Computed values

r2SCAN+U+rVV10 predicts that CoGa$_{2}$Br$_{6}$Cl$_{2}$ (space group C2/m) has a mean Co Bader volume of 11.4 Å3, a mean Ga Bader volume of 12.3 Å3, a mean Br Bader volume of 37.0 Å3 and a mean Cl Bader volume of 30.5 Å3. r2SCAN meta-GGA gives Ti$_{4}$ZnSnC$_{2}$ (space group P$\bar{6}$m2) an absorption cross section per particle volume (C$_{abs}$/V) for a small sphere immersed in water, 400 to 700 nm of 14 μm²/μm³ and an absorption cross section per particle volume (C$_{abs}$/V) for a small sphere immersed in water, 700 to 1350 nm of 5.7 μm²/μm³. r2SCAN meta-GGA gives Mn$_{16}$GeC$_{4}$ (space group C2/m) a distance between the nearest manganese and carbon atoms of 1.94 angstrom, a distance between nearest manganese atoms of 2.41 angstrom and a distance between the nearest manganese and germanium atoms of 2.53 angstrom. r2SCAN meta-GGA gives CuInTiSe$_{3}$ (space group P2$_{1}$/m) a distance between the nearest copper and selenium atoms of 2.39 angstrom, a distance between the nearest titanium and selenium atoms of 2.49 angstrom and a distance between the nearest indium and selenium atoms of 3.09 angstrom. r2SCAN meta-GGA predicts that ScPt$_{2}$Al (space group Pmmm) has a volume of 15.8 Å3/atom. r2SCAN meta-GGA gives AgAl$_{2}$ (space group P4/nmm) an unscreened free-electron (Drude) plasma energy of 8.20 eV, a lowest unscreened intraband plasma energy over electric-field directions of 5.84 eV, a lowest-energy plasmon of 13.64 eV, a localised surface plasmon Q factor (−ε$_{1}$/ε$_{2}$) for 633 nm light of 0.64, a solar absorptivity of the opaque material of 18 % and a daylight transmission at 10 nm thickness of 6 %. r2SCAN meta-GGA gives La$_{2}$AgZn$_{3}$Ge$_{4}$ (space group P$\bar{4}$m2) a La 5d orbital occupancy per atom of 2.2, an occupied La 5d band center relative to the Fermi level of -3.13 eV, a La 4f orbital occupancy per atom of 0.2, an occupied La 4f band center relative to the Fermi level of -1.76 eV, an Ag 4d orbital occupancy per atom of 9.7 and an occupied Ag 4d band center relative to the Fermi level of -5.58 eV. As measured, ZnSnSb2 (I-42d) has a density of 5.752 g/cm³ (chalcopyrite, X-ray) and a bulk modulus of 52.6 GPa (polycrystal, from pulse-echo speeds of sound extrapolated to zero porosity). r2SCAN+rVV10 predicts that ZnSnSb$_{2}$ (space group I$\bar{4}$2d) has a modulus of elasticity in shear of 27.2 GPa, a Young's modulus E of 69.0 GPa, a ν of 0.27, a crystallographic density D$_{x}$ of 5.72 g cm⁻³, a bulk modulus B of 50.1 GPa and an A$_{U}$ of 0.56.